Calculations on Ca₂MgAuN [P4/mmm] with PBEsol yield a bulk modulus of 67 GPa. With WC, we obtain for YPt₇ [Fm3̄m] a calculated E_gap of 0.00 eV. With MACE-MPA-0 (machine-learned potential), we obtain for monteponite (CdO) an atomic volume of 13.6 Å³ per atom. Experiment gives CdO (Fm-3m) a volume of 12.95 Å³/atom (diffraction). With PBEsol, we obtain for B₆NP₅ [Pmm2] ((001)-plane biaxial strain: -3%) a calculated direct gap E_g,dir of 0.848 eV. Calculations on monoclinic benzene (C₆H₆) with LDA yield an atomic volume of 8.4 Å³ per atom. Experimentally, it has a volume of 8.37 Å³/atom (120 K, diffraction). Calculations on Mg₄AgAl₃ [P4/mmm] with HSE06 yield an atomic volume of 19.0 Å³ per atom. With r²SCAN, we obtain for BaCdMnO₄ [Fmm2] a mass density of 6.742 g/cc, an average distance from each atom to its closest neighbor of 2.068 angstrom, an a of 5.399 angstrom, a lattice constant b of 5.400 angstrom, a c of 12.46 angstrom and a Cd-site bond length averaged over the 9 nearest neighbours of 2.603 angstrom. With HSE06, we obtain for Cu₂InGaO₄ [R3̄m] a bulk modulus of 150 GPa. With optPBE-vdW, we obtain for CsK₂Cr₃Te₆ [C2/m] (AFM, alternating (100) planes) a largest local spin magnetic moment μ_spin of 3.015 μ_B. Calculations on Cr3Ge [Fm-3m] (+0.5% biaxial strain in the (111) plane) with TASK yield a magnetic moment per atom of 0.71 μ_B/atom. With HSE06+D3(BJ), we obtain for C31H19N3 [Cc] (-1.5% biaxial strain in the (001) plane, other dimensions held) a calculated E_gap of 3.12 eV. With B1WC, we obtain for NaNbS₂ [P6̄m2] ((0001)-plane biaxial strain: -3%) a calculated direct gap E_g,dir of 2.298 eV.